Simulation summary

Q: What does r2SCAN+rVV10 give for Bi3 Ga1 In4 [C2/m]?
A: The average volume per atom is 28.0 Å3/atom.

Q: What does r²SCAN give for NaTa2Si2O8(PO4) [Cc]?
A: The average volume per atom is 13.8 Å3/atom.

Task: estimate the r²SCAN result for Au1 Ca1 La1 [P-62m].
Answer: average volume per atom 29.4 Å3/atom

Task: estimate the r²SCAN result for FeCo14Ge [P4/mmm].
Answer: average volume per atom 11.1 Å3/atom

Q: What does r²SCAN give for Cu1 La2 Pd3 Si4 [P-4m2]?
A: The average volume per atom is 18.1 Å3/atom.

Task: estimate the r2SCAN+rVV10 result for Br3 Li1 Tl2 [Pnma].
Answer: average volume per atom 30.5 Å3/atom

Q: What does r2SCAN+rVV10 give for Cl6 Os1 Tl2 [I4/mmm]?
A: The average volume per atom is 25.3 Å3/atom.

Task: estimate the r2SCAN+rVV10 result for C14H12Cl6Si2 [P-1].
Answer: average volume per atom 13.0 Å3/atom
Measurements on C14H12Cl6Si2 (P-1) find a volume of 13.78 Å³/atom (293 K, diffraction).

Q: What does r2SCAN+rVV10 give for VSe2 [P-6m2]?
A: The average volume per atom is 20.5 Å3/atom.

Task: estimate the r2SCAN+U result for F9 Fe2 K3 Zn1 [C2].
Answer: average volume per atom 13.8 Å3/atom

Task: estimate the r²SCAN result for Nb3 V8 W1 [P3m1].
Answer: average volume per atom 14.8 Å3/atom

Task: estimate the r²SCAN result for NiAl2S4 [Imma].
Answer: average volume per atom 17.5 Å3/atom

Q: What does r²SCAN give for B1 Na1 O4 Si1 [P63]?
A: The average volume per atom is 10.2 Å3/atom.
In the lab, it shows a volume of 10.25 Å³/atom (diffraction).

Task: estimate the r²SCAN result for Ba2SrAu [Cmcm].
Answer: average volume per atom 46.1 Å3/atom

Q: What does r²SCAN give for Si [P21/m]?
A: The average volume per atom is 20.8 Å3/atom.
Experiment gives Si (Fd-3m) a volume of 20.02 Å³/atom (298 K, diffraction).

Q: What does r2SCAN+rVV10 give for Ba6 I3 P1 Pt2 [C2/m]?
A: The average volume per atom is 38.7 Å3/atom.